DFT results

Q: What does DFT (r2SCAN) give for BaS₃ (barium trisulfide) in Aea2 (+1.2% uniaxial strain along [010])?
A: The cell volume per atom is 29 Å³/atom.
When unstrained BaS3 (P21212) is measured, the volume is 24.16 Å³/atom (diffraction).

Q: What does DFT (PBEsol) give for CaAg₂Ge in R3̄m?
A: The second-order elastic constant C13 is 31.08 GPa, the second-order elastic constant C33 is 30.26 GPa, the second-order elastic constant C44 is 17.74 GPa, the orientationally averaged unscreened plasma frequency is 4.322 eV, the unscreened plasma energy in the basal plane is 4.793 eV and the free-carrier plasma energy in the c direction is 3.176 eV.

Task: estimate the DFT (PBEsol) result for Au₂Cu₂SnSb in I4mm (+1% biaxial strain in the (001) plane) (remark: doubtful).
Answer: strain energy per atom 0.681 meV atom⁻¹

Task: estimate the DD-r2SCANH result for Li₂ScTlS₂Se₂ in P1 (-0.75% uniaxial strain along [010]).
Answer: calculated band gap 3.0 eV

Q: What does DFT (r2SCAN) give for Heusler Co₂MnTi in Fm3̄m (remark: doubtful)?
A: The total magnetic moment per atom is 1.3 μB/atom.

Q: What does DFT (r2SCAN) give for ZrTiC in C2/m?
A: The calculated band gap is 0.0 eV.

Task: estimate the hybrid DFT (HSE06) result for In₆N₃PAs₂ in P31m (at 6 GPa).
Answer: calculated band gap 0.0 eV

Task: estimate the DFT (r2SCAN) result for CsKScBiSe4 in P2/m.
Answer: cell volume per atom 30 Å³/atom

Task: estimate the B3PW91 result for BaSeBr in Immm.
Answer: calculated Eg (direct) 3.239 eV

Task: estimate the DFT-LDA result for Na8Se3O in Pm-3m.
Answer: conduction-band effective mass 0.23 m₀

Task: estimate the optB88-vdW result for CoCu₅ in P4/mmm.
Answer: total magnetic moment per atom 0.3 μB/atom

Q: What does rigid-ion Morse (force field) give for high-pressure clinoenstatite (magnesium metasilicate) (at 2 GPa)?
A: The cell volume per atom is 10 Å³/atom.
In the lab, MgSiO3 (Pbca) at ambient pressure shows a volume of 10.39 Å³/atom (diffraction).